DFT results

tetragonal Sr2TiSnO6 (No. 87) (under uniaxial strain of +2% in the [110] direction) was studied in rigid-ion Morse (force field) (remark: doubtful), where its mean atomic volume equals 12.8 Å3/atom. Within DFT-PBE, trigonal HfMoN2 (No. 164) ((0001)-plane biaxial strain: -3%) is found to have a mean atomic volume of 10.5 Å3/atom. D022 TaAl3 (No. 139) was studied in DFT-PBEsol, where its mean atomic volume equals 15.6 Å3/atom. When it is measured, the volume is 15.75 Å³/atom (293 K, diffraction). Within PET-OMat-S (machine-learned potential), alpha-Si3N4 ((10-10)-plane biaxial strain: +1.6%) is found to have a mean atomic volume of 10.9 Å3/atom. In experiments on unstrained Si3N4 (P31c), the volume is 10.49 Å³/atom (diffraction). Within MACE-MPA-0 (machine-learned potential), tetragonal Sr2MnO4 (No. 139) is found to have a mean atomic volume of 13.6 Å3/atom. Measurements on it find a volume of 12.80 Å³/atom (diffraction). rhombohedral Sb4S3Te3 (No. 160) was studied in MACE-MPA-0+D3(BJ) (machine-learned potential), where its mean atomic volume equals 27.5 Å3/atom. Within PET-OMAD-S (machine-learned potential), Sc2CS (P3m1) is found to have a mean atomic volume of 19.5 Å3/atom. trigonal K2PtSi2 (No. 164) was studied in WC, where its mean atomic volume equals 36.7 Å3/atom. cubic V3Si was studied in DFT-r2SCAN, where its mean atomic volume equals 12.8 Å3/atom. Experiment gives it a volume of 13.15 Å³/atom (diffraction). Within Stillinger-Weber (force field), trigonal Zn3S2Se (No. 156) is found to have a mean atomic volume of 20.9 Å3/atom. trigonal As3Ga3N4Sb2 (No. 156) (at 2 gigapascals) was studied in r2SCAN+rVV10, where its mean atomic volume equals 16.5 Å3/atom. monoclinic Zr4Ti3N7 (No. 12) was studied in DFT-PBEsol, where its mean atomic volume equals 10.8 Å3/atom.